crystal; space group; case; method; remark; result; experiment
HgZn2SeTe2; Imm2; -; mBJ; -; calculated minimum direct band gap 1.285 eV; -
PbGeC₂; P-4m2, no. 115; -; PET-OMAD-S (machine-learned potential); without LO-TO splitting; highest Γ-point phonon frequency 639 1/cm; -
WMo3Te8; Pmm2; -; HSE06; -; calculated band gap 1.18 eV; -
AlGa₂InSb₄; R3m, no. 160; -; PBE+D4; doubtful: it includes the strain energy of another functional's geometry; E_f -0.05 eV per atom; -
Zr₃Sr₂BaO₉; Cmmm, no. 65; -; rigid-ion Morse (force field); -; "G_H 101.4 GPa; polycrystalline Young's modulus (Hill) 256.3 GPa; VRH Poisson's ratio 0.264; isotropic aggregate V_P 7.534 km s⁻¹; speed of sound (shear waves, polycrystal) 4.266 km s⁻¹; Θ_D (elastic) 579.1 K"; -
cubic WNiSr₂O₆; -; -; WC+U; -; largest atomic spin magnetic moment 1.753 Bohr magnetons; WNiSr2O6 (tetragonal B-site ordered double perovskite, I4/m): ordered moment = 1.9 μB (for Ni, 1.5 K, neutron powder diffraction)
Ca4Bi2PN; Amm2; -; PET-MAD-S 1.6 (machine-learned potential); -; mean atomic volume 26.6 Å^3/atom; -
zinc-blende ZnSe; F-43m; -; PET-MAD-S 1.6 (machine-learned potential); -; mean atomic volume 22.7 Å^3/atom; volume = 22.55 Å³/atom (diffraction)
MoTiGe₂; P-6m2, no. 187; (0001) biaxial strain, ε = +2.4%; LDA; -; mean atomic volume 15.5 Å^3/atom; -
SiGe₃C₄; P-43m, no. 215; +1% [001] uniaxial strain; PBE0@PBE; -; calculated minimum direct band gap 3.065 eV; -
Sn₇Si; P3m1, no. 156; (10-10) biaxial strain, ε = +0.75%; r2SCAN+D3(BJ)-ATM; -; "strain energy 1.161 meV per atom; average in-plane stress (σ_xx + σ_yy)/2 (tensile > 0) 0.743 GPa"; -
Ba2ScTaO6; Pmm2; -; MACE-MPA-0+D3(BJ) (machine-learned potential); -; mean atomic volume 14.3 Å^3/atom; -
Sr3Co2Se5Cl2; I4/mmm; -; revTPSS; -; DOS near E_F (about ±0.4 eV) 0.547 states/eV per atom; -
MoPbS₂Se₂; Cm, no. 8; -; PET-OMat-S (machine-learned potential); doubtful: it includes the strain energy of another functional's geometry; E_f -0.24 eV per atom; -
ZnMgGe₂Sb₄; I-4, no. 82; -; MACE-MPA-0 (machine-learned potential); without LO-TO splitting; highest Γ-point phonon frequency 246 1/cm; -
BiInAsSb; R3m; -; r2SCAN+SOC; -; calculated band gap 0.00 eV; -